Calculated properties

Ru2Si in P63/mmc
functional: DFT (LDA)
crystallographic density D_x: 9.921 g/cm³
mean nearest-neighbour distance: 2.460 Å
lattice parameter a: 4.120 Å
c-axis length: 5.244 Å
average distance from the Ru site to its first coordination shell: 2.660 Å
observed: Ru2Si (orthorhombic, Pnma): density = 9.75 g/cm³

Ga4Se3S, 2D sheet
functional: HSE06@PBE
calculated bandgap energy: 2.86 eV

V4AlTe8 in F-43m, #216
functional: DFT-r2SCAN
near-Fermi-level density of states (DOS, window half-width ≈ 0.4 eV): 0.352 states/eV per atom
spin polarization around the Fermi energy: 78.82 %
largest local magnetic moment (spin contribution): 1.940 μB

Hg2SSe in R-3m
functional: DFT-PBE
bulk modulus B: 62 GPa

Al4C2Si in R3m, #160
functional: DFT-PBE
formation energy from the elements: 0.18 eV per atom

LaB2C2 in P4/mbm, #127, (001) biaxial strain, ε = -1%
functional: DFT-PBE
average volume per atom: 11.4 Å^3/atom
observed: unstrained LaB2C2 (P4/mbm): volume = 11.55 Å³/atom (diffraction)

WMoSeS2Te, 2D sheet, -0.8% uniaxial strain along the shortest lattice vector
functional: rSCAN
remark: doubtful
ionization potential: 6.20 eV

β-SnS in Cmcm, -0.8% uniaxial strain along [001]
functional: rev-vdW-DF2
lattice parameter a: 4.102 Å
b: 11.53 Å
c-axis length: 4.068 Å
crystallographic density D_x: 5.206 g/cm³
mean nearest-neighbour distance: 2.606 Å
shortest bond length from S to its first coordination sphere: 2.606 Å
observed: unstrained SnS (orthorhombic, Pnma): density = 5.08 g/cm³

PZT 50/50 in Pmm2, #25
functional: RPBE
remark: doubtful: it relaxed to a cell whose proportions differ from the given one's by over 8%
CBM effective mass: 1.32 m₀

TaSSe, 2D sheet, biaxial strain ε_∥ = +1%
functional: DFT-PBEsol
calculated bandgap energy: 0.00 eV

Ta2NbSbO10 in Pmm2, #25
functional: DFT-PBEsol
CBM effective mass: 0.58 m₀

ScCu2AlO4 in C2/m, #12, (001) biaxial strain, ε = +0.5%
functional: DFT-PBEsol
CBM effective mass: 0.65 m₀

HgMgS2 in P3m1, #156
functional: GW (G₀W₀@PBE)
calculated smallest direct gap: 1.410 eV

Pt2Ge in P63/mmc, #194, under 10 GPa
functional: DFT-PBEsol
lattice parameter a: 4.248 Å
c-axis length: 5.572 Å
crystallographic density D_x: 17.65 g/cm³
mean nearest-neighbour distance: 2.564 Å
shortest bond length from Ge to its first coordination sphere: 2.453 Å
longest Ge–neighbour distance in the first coordination sphere: 2.453 Å

α-Ga4GeO8 in C2/m
functional: DFT-PBE
average volume per atom: 11.4 Å^3/atom
observed: volume = 10.84 Å³/atom (diffraction)

HfZr3O8 in I-42m, at 6 GPa
functional: rVV10
CBM effective mass: 0.80 m₀